Simulation summary

formula  symmetry  case  lab value  method  remark  result
rhombohedral La2NI2  R-3m  -  -  r2SCAN+rVV10  -  K0 34 GPa
NdCr2Ge2N  P4/mmm  -  -  r2SCAN meta-GGA  -  E_f -0.65 eV atom⁻¹
monoclinic Hf2Se3  Cc  -  -  r2SCAN meta-GGA  -  shear modulus G 47 GPa; Young's modulus 116 GPa
rock-salt KCl  Fm-3m  (100) surface  KCl (Fm-3m): ionisation energy = 8.6 eV (slow-electron absorption)  r2SCAN meta-GGA  -  ionization potential (IP) 6.54 eV
orthorhombic Ta3W  Immm  Cl(i)  -  r2SCAN meta-GGA  -  effective volume of one added chlorine atom 17.1 Å3; Δμ_tot of the cell upon incorporation of a single Cl atom 0.00 Bohr magnetons
MgCN2  R-3m  -  -  derived from r2SCAN+rVV10, and from the RPA on the lowest face (on RPBE's orbitals, with r2SCAN+rVV10's relaxation)  -  Griffith critical stress intensity factor from the random-phase approximation 0.296 MPa √m
rhombohedral Ti5Sn2N3  R-3m  dilute O impurity  -  r2SCAN meta-GGA  -  solution energy of O on the N site -4.57 eV; solution energy of O on the N site at saturation 0.33 eV; change in supercell volume on replacing one nitrogen atom with oxygen -0.4 Å3
orthorhombic NaCuHfSe3  Pnma  -  -  r2SCAN+rVV10  -  shear modulus G 21 GPa; Young's modulus 54 GPa
FeRh36Sn23  R3  -  -  r2SCAN meta-GGA  -  E_f -0.33 eV atom⁻¹
orthorhombic Tb3ThN4  Cmmm  V(N)^{×}  -  r2SCAN meta-GGA  4f moments left out  change in total supercell magnetisation on introducing a vacancy 0.00 Bohr magnetons
orthorhombic LaPd2Zn  Pnma  -  -  r2SCAN meta-GGA  -  E_f -0.77 eV atom⁻¹
monoclinic Ba4Mg (20-1) surface  C2/m  -  -  r2SCAN meta-GGA  on the first side of (20−1), N next to Ba, H to Ba and Mg  r²SCAN co-adsorption energy of adjacent NH3 fragments -1.74 eV
ZrNbN  P4/nmm  -  -  phonons alone in r2SCAN, at 300 K  -  r2SCAN electron mean free path at 300 K 5.8 nm
monoclinic Y4In2O (011) surface  P21/m  -  -  r2SCAN+rVV10  -  work function Φ 3.61 eV
NbSiO4  I41/amd  start: r²SCAN  -  DFT (r2SCAN)  -  energy gap Eg of the r²SCAN calculation used as input to G₀W₀ 0.91 eV
monoclinic AlCrO3  P21/m  -  -  r2SCAN meta-GGA  -  calculated Eg 2.68 eV